First-principles data

W2NiAl3 (space group R-3m) (under uniaxial strain of -1.5% in the [0001] direction) was studied in LAK, where its DOS within ~0.2 eV of EF equals 0.376 states/eV per atom.
Al3P2As (space group Pmn21) was studied in r²SCAN (remark: without LO-TO splitting), where its highest phonon wavenumber at q = 0 (without LO–TO splitting) equals 459 cm⁻¹.
ordered KCd0.5Zn0.5F3 (space group Fm-3m) was studied in GW (G0W0 from PBE), where its calculated band gap equals 6.50 eV.
BaTiSe3 (space group P4mm) was studied in WC, where its atomic volume equals 25.1 Å^3/atom.
La2NbAsO8 (space group I-4m2) was studied in HISS, where its electron effective mass equals 1.41 mₑ.
As measured, unstrained TiCu (P4/nmm) has a volume of 14.22 Å³/atom (diffraction). Within r²SCAN, γ-TiCu (space group P4/nmm) (-3% (110) biaxial strain) is found to have an atomic volume of 13.5 Å^3/atom.
Within GGA-PBEsol, AlNiCu (space group Imma) is found to have a DOS within ~0.2 eV of EF of 0.495 states/eV per atom, a G_VRH of 68.81 GPa, a modulus of elasticity (Hill average) of 181.1 GPa, an orientation-averaged ρλ product of 11.59 10⁻¹⁶ Ω m², a Poisson's ratio (Hill) of 0.316 and a polycrystalline longitudinal elastic wave velocity vl of 6.153 km/s.
HfMnPdRh (space group F-43m) was studied in OFR2, where its net spin moment equals 1.10 μ_B/atom.
Within LDA, TiTaCu2 (space group Pmmm) is found to have a calculated band gap of 0.00 eV.
Within PBEsol+DMFT, ScRuPtSn (space group I-4m2) is found to have a calculated band gap of 0.00 eV.
Within sX-LDA, HfZr2Cu (space group P4/mmm) (+0.8% biaxial strain in the (001) plane) is found to have a calculated band gap of 0.00 eV.
Within r²SCAN, ordered Ga0.8Al0.2P0.2Sb0.8 (space group R3m) is found to have a formation enthalpy of -0.24 eV per atom.
Within HSE, LaRuIrP2 (space group I-4m2) is found to have a DOS within ~0.2 eV of EF of 0.259 states/eV per atom, a G_VRH of 61.71 GPa, a modulus of elasticity (Hill average) of 161.3 GPa, a second-order elastic constant C11 of 322.0 GPa, a second-order elastic constant C12 of 120.3 GPa and a second-order elastic constant C13 of 78.74 GPa.
Within LDA, La2AsTe (space group P4/mmm) is found to have a DOS within ~0.2 eV of EF of 0.394 states/eV per atom and a Fermi velocity averaged over the Fermi surface of 6.740 10⁵ m/s.
Within r²SCAN, K2Li2TiS4 (space group C222) is found to have a min. optical phonon freq. at Γ (imag. as negative) of 30.59 cm⁻¹, a direction-averaged optical dielectric constant of 3.587 and a static refractive index n(0) averaged over directions of 1.894.
Within HSE, BaLaAg2Sb2 (space group P-3m1) is found to have a calculated band gap of 0.00 eV.
Within r²SCAN, W2Ru6Al3Ga (space group I4mm) is found to have a calculated band gap of 0.00 eV.
Within r²SCAN+SOC, La4Au2Zn3Ag3 (space group Fmm2) (remark: doubtful: it includes the strain energy of another functional's geometry) is found to have a formation enthalpy of -0.53 eV per atom.
TaVMo2 (space group C2/m) was studied in HSE, where its min. optical phonon freq. at Γ (imag. as negative) equals 159.0 cm⁻¹.
Within HSE, LiAlTe2 (space group P3m1) is found to have a cell length a of 4.047 Å, a lattice parameter c of 7.400 Å, a density of 4.573 g cm⁻³, an average distance from each atom to its closest neighbor of 2.756 Å and a mean Li–neighbor distance (4 nearest neighbors) of 2.792 Å.
Within r²SCAN+rVV10, HfZrPtSe6 (space group P3m1) (+1% biaxial strain in (0001), no Poisson relaxation) is found to have an average distance from each atom to its closest neighbor of 2.632 Å, a shortest Hf–X distance (X in the first shell) of 2.676 Å and a longest Hf–neighbour distance in the first coordination sphere of 2.677 Å.
Within HSE, Ta3Pd2Zn (space group P4mm) (remark: doubtful: it includes the strain energy of another functional's geometry) is found to have a formation enthalpy of -0.30 eV per atom.
ordered PtSi0.5Ge1.5 (space group P3m1) was studied in LDA, where its DOS within ~0.2 eV of EF equals 0.406 states/eV per atom.
Within HSE12, PtGe2 (space group Pnnm) (+3.6% uniaxial strain along [001], other dimensions held) is found to have a DOS within ~0.2 eV of EF of 0.278 states/eV per atom, a strain-induced change in total energy of 10.75 meV per atom and a uniaxial normal stress (compression negative) of 4.793 GPa.